Calculated properties

According to PBEsol+D3, Hg<sub>2</sub>STe [R3m] (on the lattice of Cd2STe) has a D(E) averaged from about 0.2 eV below to about 0.2 eV above E<sub>F</sub> of 0.075 states/eV per atom.
According to DFT-r2SCAN, NiPt<sub>2</sub>Rh [P3m1] has a net magnetic moment μ of 0.73 Bohr magnetons per atom.
At the GFN1-xTB (tight binding) level, Ag<sub>2</sub>ClBr [Imma] shows a volume of 23.5 A^3/atom.
At the PET-OMat-S (machine-learned potential) level, GaInTe<sub>2</sub> [I222] shows a volume of 31.3 A^3/atom.
According to B3LYP, zinc silicon nitride [P3m1] has a calculated smallest valence-to-conduction band gap at the same k-point of 2.486 eV.
According to MACE-MPA-0 (machine-learned potential), RhTi5Al6 [P4/mmm] has an elastic constant C<sub>44</sub> of 115.6 GPa, a Poisson's ratio (Voigt–Reuss–Hill average) of 0.269, a polycrystalline longitudinal sound velocity of 7.135 km s⁻¹, a shear sound speed (polycrystalline) of 4.013 km s⁻¹ and an elastic Debye temperature θ<sub>D</sub> of 530.1 K.
At the DFT-PBEsol level, VTa<sub>3</sub>S<sub>10</sub> [P4mm] (on the lattice of Ta3NbS10) shows a net magnetic moment μ of 0.07 Bohr magnetons per atom.
At the vdW-DF2 level, InSn [Fd-3m] (remark: doubtful: the k-mesh, or the interpolation on it, may be too coarse) shows a D(E) averaged from about 0.4 eV below to about 0.4 eV above E<sub>F</sub> of 0.585 states/eV per atom and a total-energy difference E − E(ordered C2/m) of 2.658 meV/atom.
According to HSE06@PBE, Al<sub>4</sub>ZnMgTe<sub>8</sub> [F-43m] has a calculated smallest valence-to-conduction band gap at the same k-point of 1.399 eV.
At the DFT-PBE level, NbTaP<sub>2</sub> [Imm2] (-1.6% biaxial strain in the (001) plane) (remark: without LO-TO splitting) shows a highest phonon wavenumber at q = 0 (without LO–TO splitting) of 396 1/cm.
According to DFT-PBEsol, Pb<sub>4</sub>CdSe<sub>5</sub> [I-4m2] has a hole conductivity effective mass (directional harmonic mean) of 0.567 m_e.
At the DFT-PBE level, TaSiC2 [P3m1] shows a volume of 12.4 A^3/atom.
According to DFT-PBE, Ti<sub>3</sub>HfO<sub>8</sub> [P2] (+0.75% biaxial strain in the (001) plane) has a lattice parameter along the a axis of 4.706 Å, a unit-cell edge length b of 5.672 Å, a unit cell dimension c of 4.977 Å, a density of 5.626 g cm⁻³, a mean distance to the closest neighbouring atom of 1.907 Å and a shortest O–neighbor distance in the first coordination shell of 1.869 Å.
According to DFT-PBE, Ta2O5 [I4/mmm] (at 5 GPa) has a calculated smallest valence-to-conduction band gap at the same k-point of 1.786 eV. In the lab, Ta2O5 (Amm2) at ambient pressure shows a band gap of 4.0 eV (powder, diffuse reflectance).
At the DFT-PBEsol level, Sc2GaN3 [I4/mmm] shows a lattice parameter along the a axis of 3.127 Å, a unit cell dimension c of 13.15 Å, a density of 5.210 g cm⁻³ and a mean distance to the closest neighbouring atom of 2.152 Å.
According to DFT-PBEsol, AlInSb<sub>2</sub> [P3m1] has a hole conductivity effective mass (directional harmonic mean) of 0.084 m_e.
According to PET-OMat-S (machine-learned potential), TlAg [P4/mmm] (remark: doubtful: it relaxed to a cell whose proportions differ from the given one's by over 8%) has a K<sub>0</sub> of 34 GPa.
According to rev-vdW-DF2, TlAuI<sub>4</sub> [P2<sub>1</sub>/c] (+1.5% biaxial strain in the (001) plane, other dimensions held) has a calculated band gap of 0.20 eV.
According to SevenNet-l3i5 (machine-learned potential), Ti<sub>3</sub>SnO<sub>8</sub> [Cmmm] has a volume of 11.2 A^3/atom.
According to DFT-PBE, FeLiH<sub>4</sub> [Cmmm] has a density of 2.415 g cm⁻³, a mean distance to the closest neighbouring atom of 1.639 Å, a lattice parameter along the a axis of 5.639 Å, a unit cell dimension c of 2.530 Å and a mean bond length between the H site and its 3 nearest neighbours of 1.765 Å.
According to DFT-PBEsol, Zn<sub>3</sub>MgO<sub>4</sub> [I-42m] (-1.2% biaxial strain in the (001) plane) has a volume of 11.7 A^3/atom.
According to EAM (force field), Ni<sub>3</sub>PdCo<sub>3</sub>Fe [P-4m2] has a volume of 11.7 A^3/atom.
According to DFT-PBEsol, Cu<sub>6</sub>SeS<sub>5</sub> [P3m1] (+1.5% shear strain between [0001] and [1-100]) has a calculated band gap of 0.00 eV.
According to HSE06@PBE, HfZrO4 [Pc] has a calculated smallest valence-to-conduction band gap at the same k-point of 6.235 eV.
At the HSE06@PBE level, AlTlMg<sub>2</sub>Cl<sub>8</sub> [Cmmm] shows a calculated band gap of 4.35 eV.
At the DFT (LDA) level, CuSnO2 [P4mm] (+3% uniaxial strain along [001]) shows a D(E) averaged from about 0.2 eV below to about 0.2 eV above E<sub>F</sub> of 0.422 states/eV per atom and a mean Fermi velocity ⟨v<sub>F</sub>⟩ of 3.342 10⁵ m/s.
According to DFT-PBEsol, NbTiCN [P-6m2] has a D(E) averaged from about 0.2 eV below to about 0.2 eV above E<sub>F</sub> of 0.452 states/eV per atom and a mean Fermi velocity ⟨v<sub>F</sub>⟩ of 5.163 10⁵ m/s.
At the DFT-PBEsol level, 14H-SiC [P3m1] (-1.2% biaxial strain in the (0001) plane) shows a lattice parameter along the a axis of 3.048 Å, a unit cell dimension c of 35.40 Å, a density of 3.273 g cm⁻³, a mean distance to the closest neighbouring atom of 1.872 Å, a shortest C–neighbor distance in the first coordination shell of 1.871 Å and a distance from carbon to the furthest atom in its first coordination sphere of 1.893 Å. Measurements on unstrained SiC (P3m1) find a = 3.08, c = 35.277 Å (diffraction). Measurements on unstrained SiC (phase not stated) find a density of 3.217 g/cm³ (298 K).
According to DFT-PBE, FeRu [Cmmm] has a distance from iron to the furthest atom in its first coordination sphere of 3.043 Å.
According to PET-MAD-S 1.6 (machine-learned potential), SnGe<sub>3</sub> [R3m] (+2% biaxial strain in the (11-20) plane) has a volume of 26.8 A^3/atom.
At the DFT-PBE level, delta2-molybdenum mononitride shows a D(E) averaged from about 0.2 eV below to about 0.2 eV above E<sub>F</sub> of 0.476 states/eV per atom and a mean Fermi velocity ⟨v<sub>F</sub>⟩ of 6.841 10⁵ m/s.
At the DFT-PBE level, cubic perovskite CsCdF3 [Pm-3m] (-2.4% biaxial strain in the (001) plane, other dimensions held) shows a calculated band gap of 3.29 eV.